First-principles data

When Hf₂NP (R3̄m) is calculated with PET-OMat-S (machine-learned potential), the E_f is -1.40 eV per atom.
We ran r2SCAN on BaLiAgGeSe₄ (I4̄) (uniaxial strain ε = +1% along [001]) and found that its wavenumber of the lowest-lying optical phonon at the Brillouin zone centre (negative if imaginary) is 37.26 cm⁻¹.
We ran r2SCAN on a nanosheet of niobium disulfide and found that its workfunction is 6.23 eV.
When AgScF₄ (P4/mmm) (at p = 4 GPa) is calculated with r2SCANh, the calculated band gap Eg is 3.81 eV.
When Sn₅Cd₃O₈ (Cm) is calculated with LDA, the calculated band gap Eg is 0.33 eV.
We ran optB88-vdW on HfTi₃O₈ (Cmmm) and found that its calculated minimum direct band gap is 2.131 eV.
When Y₂VPO₈ (I4̄m2) ((001) biaxial strain, ε = -1%) is calculated with PET-OMat-S (machine-learned potential), the E_strained − E_unstrained is 1.794 meV per atom and the mean in-plane stress σ∥ (positive = tensile) is -2.264 GPa.
When HfVS₄ (Cmmm) is calculated with WC (remark: doubtful: it includes the strain energy of another functional's geometry), the E_f is -1.14 eV per atom.
We ran PBE on 3R-cuprous aluminate and found that its static dielectric constant is 9.6. Experiment gives it a static permittivity of 9.3 (single crystal, in the basal plane, infrared reflectance and fringe fit).
When Zr₂Ni (I4/mcm) ((001) biaxial strain, ε = -2.4%) is calculated with LDA, the average DOS within approximately ±0.2 eV of the Fermi level is 0.913 states/eV per atom, the E_strained − E_unstrained is 13.89 meV per atom and the mean in-plane stress σ∥ (positive = tensile) is -5.348 GPa.
We ran PBEsol on Na2MnGeS4 (I-42m) (-2.4% biaxial strain in the (110) plane) and found that its total magnetic moment per atom is 0.00 μB per atom.
When Heusler Co₂MnGa (Fm3̄m) is calculated with r2SCAN, the average DOS within approximately ±0.2 eV of the Fermi level is 0.589 states/eV per atom, the average Fermi velocity is 2.351 10⁵ m/s, the spin polarization P close to the Fermi level is 30.33 % and the largest atomic spin magnetic moment is 2.975 Bohr magnetons. In experiments on it, the ordered moment is 3 μB (L21, for Mn).